{"formula": "Pb₃SnSeTe₃", "sg": "P4/mmm", "xc": "SCAN", "bulk modulus [GPa]": 46}
{"formula": "Fe₂AsI", "case": "two-dimensional crystal, uniaxially strained in-plane by +1%, normal to a shortest lattice vector", "xc": "hybrid DFT (HSE06)", "computed band gap [eV]": 0.00}
{"formula": "W₃VSe₂Te₆", "sg": "Pm", "xc": "PET-MAD-S 1.6 (machine-learned potential)", "remark": "doubtful: it includes the strain energy of another functional's geometry", "formation energy [eV/atom]": -0.27}
{"formula": "SrCaAsBr", "sg": "Pmm2", "case": "lattice parameters set to SrCaAsI values", "xc": "PET-OMat-S (machine-learned potential)", "remark": "without LO-TO splitting", "highest zone-center phonon frequency [cm-1]": 209}
{"formula": "Sc2TaVO8", "sg": "I-4", "case": "+3% biaxial strain in the (001) plane, other dimensions held", "xc": "PBE0+D3(BJ)-ATM", "computed smallest direct gap [eV]": 4.809}
{"formula": "Ta6CN2", "sg": "P312", "xc": "DFT-PBEsol", "density of states within about 0.2 eV of the Fermi level [states/eV per atom]": 0.298}
{"formula": "ordered Hf₀.₅Zr₀.₅O₂", "sg": "P2₁/m", "xc": "DFT-PBEsol", "shortest distance from Zr to its first shell of neighbours [Å]": 2.070, "longest distance from Zr to its first shell of neighbours [Å]": 2.078}
{"formula": "Sn₄As₃", "sg": "R-3m", "measured": "volume 24.76 Å³/atom (diffraction)", "xc": "DFT-PBEsol", "volume [Å³/atom]": 24.7}